DFT results

Compound, Symmetry, Case, Functional, Result, expt.
rock-salt HfC, -, -, PBE, density of states within about 0.2 eV of the Fermi level 0.141 states/eV per atom; shear modulus (Hill average) 184.8 GPa; Young's modulus (Hill average) 441.4 GPa; elastic constant C11 513.8 GPa; elastic constant C12 104.3 GPa; elastic constant C44 172.6 GPa, "shear modulus = 179 GPa (rock salt), Young's modulus = 464 GPa, C11 = 500 GPa (B1 NaCl, 298 K), C12 = 114 GPa (B1 NaCl, 298 K), C44 = 180 GPa (B1 NaCl, 298 K)"
TaWCo6, P-6m2, -, PBE, volume 11.7 Å³ per atom, -
C15 LaPt₂, -, -, PBEsol, energy of formation -1.07 eV per atom, -
alpha-Zr₂N₂S, -, -, PBE, hole mass (harmonic mean over directions) 0.419 m_e, -
V, Im-3m, +1.5% uniaxial strain along [001], r2SCAN, volume 13.3 Å³ per atom, "unstrained V (Im-3m): volume = 13.85 Å³/atom (300 K, diffraction)"
RhPtAl₂, "P4/mmm, tetragonal", -, SCAN, density of states within about 0.2 eV of the Fermi level 0.388 states/eV per atom; mean Fermi velocity 6.378 10⁵ m/s, -
NaYSe2, R-3m, -, PBEsol, density 4.494 g/cm³; mean distance to the nearest neighbour 2.885 Å; lattice constant a 4.086 Å; lattice constant c 20.68 Å; mean distance from the Y site to its 6 nearest neighbours 2.846 Å, "a = 4.118, c = 20.82 Å (α-NaFeO2 type, hexagonal axes)"
AgPN2, I-42d, -, PBEsol, density 6.351 g/cm³; mean distance to the nearest neighbour 1.824 Å; lattice constant a 4.813 Å; lattice constant c 7.534 Å; mean distance from the Ag site to its 4 nearest neighbours 2.350 Å, -
Hf₃NbC₄, "Pm-3m, cubic", -, PBEsol, energy of formation -0.94 eV per atom, -
rock-salt ZrN, -, -, PBEsol, lattice constant a 4.554 Å; density 7.399 g/cm³; mean distance to the nearest neighbour 2.277 Å; mean distance from Zr to its 6 nearest neighbours 2.277 Å, "a = 4.56 Å (NaCl type), density = 7.349 g/cm³ (NaCl type, X-ray density)"
tetragonal PbTiO₃, -, -1% biaxial strain in the (001) plane, PBEsol, shear modulus (Hill average) 38.79 GPa; Young's modulus (Hill average) 97.95 GPa; elastic constant C11 230.1 GPa; elastic constant C12 104.6 GPa; elastic constant C13 70.70 GPa, "unstrained PbTiO3 (P4mm): Young's modulus = 81 GPa (298 K), C13 = 77 GPa (single crystal, Brillouin scattering); unstrained PbTiO3 (perovskite, P4mm): C11 = 235 GPa (300 K, Brillouin scattering); unstrained PbTiO3 (tetragonal, P4mm): C12 = 90 GPa"
Li₃Al₂, "R-3m, rhombohedral", -, PBEsol, density 1.564 g/cm³; mean distance to the nearest neighbour 2.715 Å; lattice constant a 4.427 Å; lattice constant c 14.03 Å; mean distance from the Al site to its 14 nearest neighbours 2.917 Å, "a = 4.508, c = 14.259 Å"